Calculations on tetragonal intermetallic Rh2PdZn3 (space group P4/mmm) (pressurized to 4 GPa) with r²SCAN yield a volume of 13 Å^3/atom.

Calculations on monoclinic ordered Hg0.5Zn0.5SnTe2 (space group C2/m) with GGA-PBEsol yield a volume of 28 Å^3/atom.

With LDA, we obtain for hexagonal barium silicide Ba3Si5 (space group P-62m) a volume of 27 Å^3/atom.

Calculations on tetragonal KAlO2 (potassium metaaluminate) (space group I-42d) with MS1 yield a volume of 15 Å^3/atom. In experiments on KAlO2 (Pbca), the volume is 14.35 Å³/atom (300 K, diffraction).